When unstrained SrS (NaCl type, Fm-3m) is measured, the zone-centre TO phonon is 194 cm⁻¹. At the DFT (PBEsol) level, rocksalt strontium monosulfide (uniaxial strain ε = -1.2% along [111]) (remark: without LO-TO splitting) shows an ω_max(Γ) of 188 cm^-1.
At the DFT (PBEsol) level, α-Ti (P63/mmc) (at 5 GPa) (remark: without LO-TO splitting) shows an ω_max(Γ) of 219 cm^-1.
Experimentally, unstrained KTaO3 (Pm-3m) has a highest zone-centre phonon of 546 cm⁻¹ (single crystal, 300 K, hyper-Raman scattering). At the DFT (PBEsol) level, cubic perovskite potassium metatantalate (biaxially strained by +1% in the (001) plane) (remark: without LO-TO splitting) shows an ω_max(Γ) of 534 cm^-1.
At the PET-OMAD-S (machine-learned potential) level, Ca₂ZnN₂ (I4/mmm) (P = 8 GPa) (remark: without LO-TO splitting) shows an ω_max(Γ) of 708 cm^-1.
According to DFT (PBE), ordered Sc₀.₅Al₀.₅N (P-4m2) (-2.4% (001) biaxial strain, out-of-plane dimension fixed) (remark: without LO-TO splitting) has an ω_max(Γ) of 686 cm^-1.
According to PET-MAD-S 1.6 (machine-learned potential), YScAl₂N₄ (R-3m) (remark: without LO-TO splitting) has an ω_max(Γ) of 747 cm^-1.
According to DFT-LDA, AlBP₂ (P-4m2) (biaxially strained by -2.25% in the (110) plane) (remark: without LO-TO splitting) has an ω_max(Γ) of 694 cm^-1.
According to DFT (PBEsol), AuCuGe2 (P-3m1) (remark: without LO-TO splitting) has an ω_max(Γ) of 234 cm^-1.
Experiment gives CdGa2Se4 (I-4) a highest zone-centre phonon of 257 cm⁻¹ (single crystal, room-temperature Raman). At the PET-OMAD-S (machine-learned potential) level, defect chalcopyrite CdGa2Se4 (I-4) (remark: without LO-TO splitting) shows an ω_max(Γ) of 249 cm^-1.
At the r2SCAN meta-GGA level, ordered AlP₀.₅As₀.₅ (R-3m) (remark: without LO-TO splitting) shows an ω_max(Γ) of 332 cm^-1.
According to DFT (PBEsol), VZrC2 (P-6m2) (remark: without LO-TO splitting) has an ω_max(Γ) of 766 cm^-1.
According to DFT (PBEsol), tetragonal thallium indium selenide (I4/mcm) (remark: without LO-TO splitting) has an ω_max(Γ) of 227 cm^-1.
According to MACE-MPA-0 (machine-learned potential), TiWC (P3m1) (remark: without LO-TO splitting) has an ω_max(Γ) of 544 cm^-1.
Experiment gives unstrained SiC (3-layer polytype, F-43m) a highest zone-centre phonon of 795 cm⁻¹ (Raman). At the DFT (PBEsol) level, 2H-carborundum (biaxially strained by +1.6% in the (0001) plane) (remark: without LO-TO splitting) shows an ω_max(Γ) of 813 cm^-1.
At the DFT (PBEsol) level, AgCuSn2 (P3m1) (remark: without LO-TO splitting) shows an ω_max(Γ) of 189 cm^-1.
At the DFT (PBEsol) level, B2 MgAg (Pm-3m) (remark: without LO-TO splitting) shows an ω_max(Γ) of 209 cm^-1.
According to PET-OMAD-S (machine-learned potential), Ti₂Ag (I4/mmm) (remark: without LO-TO splitting) has an ω_max(Γ) of 284 cm^-1.
In the lab, LiI (Fm-3m) shows a highest zone-centre phonon of 144 cm⁻¹ (film, far-infrared transmission). At the PBE+D3(BJ) level, cubic lithium iodide (remark: without LO-TO splitting) shows an ω_max(Γ) of 154 cm^-1.
Measurements on Sb (R-3m) at ambient pressure find a highest zone-centre phonon of 155.8 cm⁻¹ (single crystal, 7 K, femtosecond pump-probe reflectivity). According to DFT (PBEsol), rhombohedral Sb (R-3m) (at 0.5 GPa) (remark: without LO-TO splitting) has an ω_max(Γ) of 136 cm^-1.
At the PET-OMAD-S (machine-learned potential) level, α-WB (I41/amd) (remark: without LO-TO splitting) shows an ω_max(Γ) of 631 cm^-1.
According to PET-OMAD-S (machine-learned potential), YAg₂Sn (Fm-3m) (remark: without LO-TO splitting) has an ω_max(Γ) of 155 cm^-1.
Experiment gives unstrained AlAs (zinc blende, F-43m) a highest zone-centre phonon of 363 cm⁻¹ (Raman). At the DFT (PBEsol) level, zincblende aluminium arsenide (F-43m) (biaxially strained by +0.75% in the (110) plane) (remark: without LO-TO splitting) shows an ω_max(Γ) of 351 cm^-1.
According to DFT (PBEsol), WMoIrAg (Pmm2) (remark: without LO-TO splitting) has an ω_max(Γ) of 239 cm^-1.
According to MACE-MPA-0 (machine-learned potential), W2Mo (P-3m1) (remark: without LO-TO splitting) has an ω_max(Γ) of 225 cm^-1.